Simulation summary

crystal, symmetry, case, method, remark, result, measured
triclinic Co4FePtNi12, P-1, under uniaxial strain of -2% in the [100] direction, PBEsol, -, density of states within about 0.4 eV of the Fermi energy 1.216 states/eV per atom; spin polarization P close to the Fermi level -63.29 %; maximum site-projected spin moment 2.713 μ_B; strain-induced change in total energy 4.250 meV atom⁻¹; applied uniaxial stress (σ > 0 for tension) -6.225 GPa, -
orthorhombic Sc8Te3Se, Amm2, -, HSE06, -, density of states within about 0.4 eV of the Fermi energy 0.649 states/eV per atom, -
orthorhombic HfZr2Pt2NiAl3, Imm2, -, HSE06, -, density of states within about 0.4 eV of the Fermi energy 0.314 states/eV per atom, -
tetragonal UIr2Si2, I4/mmm, -, r²SCAN, -, density of states within about 0.4 eV of the Fermi energy 0.429 states/eV per atom; maximum site-projected spin moment 2.372 μ_B, "UIr2Si2 (P4/nmm): ordered moment = 0.1 μB (for U, neutron diffraction)"
Sc2Re2BC2, P1, -, HSE03, -, density of states within about 0.4 eV of the Fermi energy 0.318 states/eV per atom, -
tetragonal CrAu6In, P4/mmm, ferromagnetic, r²SCAN, -, density of states within about 0.4 eV of the Fermi energy 0.374 states/eV per atom; spin polarization P close to the Fermi level 6.21 %; maximum site-projected spin moment 3.969 μ_B, -
cubic P (phosphorus), Pa-3, under 1.5 GPa pressure, LDA, doubtful, density of states within about 0.4 eV of the Fermi energy 0.356 states/eV per atom, -
monoclinic Zr3SnSe2Te6, P2/m, -, LDA, -, density of states within about 0.4 eV of the Fermi energy 0.422 states/eV per atom, -
La4Sn3, R-3, -, SCAN+rVV10, -, density of states within about 0.4 eV of the Fermi energy 0.595 states/eV per atom, -
tetragonal HfZrTi2Cu4Si8, I4mm, under +4.5% shear between [110] and [001], MVS, -, density of states within about 0.4 eV of the Fermi energy 0.384 states/eV per atom, -
tetragonal Ti2Co5NiAl4, I4/mmm, -, OFR2, -, density of states within about 0.4 eV of the Fermi energy 0.679 states/eV per atom, -
monoclinic SrCa5Pt3Li3, Cm, under 2 GPa pressure, PBEsol, "doubtful: the average over energy may be far from the value at the Fermi level itself, and can even change the other way", density of states within about 0.4 eV of the Fermi energy 0.552 states/eV per atom, -
monoclinic C16H8Br8GaS4Se8, C2/c, "[001] axis strained by +1%, remaining dimensions unchanged", r2SCAN+D3(BJ), -, density of states within about 0.4 eV of the Fermi energy 0.068 states/eV per atom, -
monoclinic TiWO4, C2/m, constrained to the TiVO4 lattice, r²SCAN, -, density of states within about 0.4 eV of the Fermi energy 0.391 states/eV per atom, -
triclinic C9H7Sb3, P-1, -, r²SCAN, -, density of states within about 0.4 eV of the Fermi energy 0.068 states/eV per atom, -
orthorhombic SrPdSn4, Cmcm, -, PBEsol, -, density of states within about 0.4 eV of the Fermi energy 0.458 states/eV per atom, -
5H-BaVO3, -, -, HSE06, -, density of states within about 0.4 eV of the Fermi energy 0.204 states/eV per atom, -
orthorhombic Sr4In2Ag6Sn3Ge5, Fmm2, -, r²SCAN, -, density of states within about 0.4 eV of the Fermi energy 0.259 states/eV per atom, -
Sr3NiN3, Cmcm, -, LDA, -, density of states within about 0.4 eV of the Fermi energy 0.749 states/eV per atom; maximum site-projected spin moment 0.292 μ_B, -
trigonal Sn4S5Te3, P3m1, under uniaxial strain of -1% in the [1-100] direction, HSE06+D3(BJ), -, density of states within about 0.4 eV of the Fermi energy 0.180 states/eV per atom, -
HfZrMoS6, P312, -, r2SCAN+D3(BJ), "doubtful: a missing or small moment may come from starting with too little spin, or none", density of states within about 0.4 eV of the Fermi energy 0.641 states/eV per atom, -
tetragonal Na2Fe2OSe2, I4/mmm, "spin spiral, turn angle 90°", BLYP, -, density of states within about 0.4 eV of the Fermi energy 0.477 states/eV per atom; maximum site-projected spin moment 3.450 μ_B; energy difference E − E(ferromagnetic start) -3.630 meV per Fe atom, "Na2Fe2OSe2 (I4/mmm): ordered moment = 3 μB (powder, for Fe, 57Fe Mössbauer hyperfine field extrapolated to 0 K)"
trigonal WCrSi4C6, P3m1, +2.4% biaxial strain parallel to (0001), PBEsol, -, density of states within about 0.4 eV of the Fermi energy 0.251 states/eV per atom; spin polarization P close to the Fermi level 13.63 %; maximum site-projected spin moment 1.887 μ_B; direction-averaged in-plane stress σip (positive for tension) 11.19 GPa, -
HfB12, Fm-3m, -, rSCAN, -, density of states within about 0.4 eV of the Fermi energy 0.093 states/eV per atom, -
orthorhombic Hf4NbWN6, Amm2, -, LDA, -, density of states within about 0.4 eV of the Fermi energy 0.324 states/eV per atom, -
orthorhombic WTaRe2Te8, Imm2, -, LDA, "doubtful: the average over energy may be far from the value at the Fermi level itself, and can even change the other way", density of states within about 0.4 eV of the Fermi energy 0.577 states/eV per atom, -
tetragonal Co8Sn, I4/mmm, ferromagnetic, r²SCAN, -, density of states within about 0.4 eV of the Fermi energy 0.745 states/eV per atom; spin polarization P close to the Fermi level -59.62 %; maximum site-projected spin moment 1.821 μ_B, -
tetragonal Ru3Ni3GeSi5, P4mm, -, LDA (VWN), -, density of states within about 0.4 eV of the Fermi energy 0.442 states/eV per atom, -
Pd9HfPb2, P-3m1, -, r2SCAN+rVV10, -, density of states within about 0.4 eV of the Fermi energy 0.220 states/eV per atom, -
monoclinic IrRh5Al8, P2/m, "(001)-plane biaxial strain: +1.5%, cell clamped out of plane", r²SCAN, -, density of states within about 0.4 eV of the Fermi energy 0.418 states/eV per atom; direction-averaged in-plane stress σip (positive for tension) 5.675 GPa, -
CrZn3Se4, P-43m, spins ferromagnetic, PBEsol, -, density of states within about 0.4 eV of the Fermi energy 0.473 states/eV per atom; spin polarization P close to the Fermi level 99.98 %; maximum site-projected spin moment 3.144 μ_B, -
tetragonal La2CoGa8, P4/mmm, "[100] axis strained by +2%, remaining dimensions unchanged", optB88-vdW, -, density of states within about 0.4 eV of the Fermi energy 0.440 states/eV per atom, -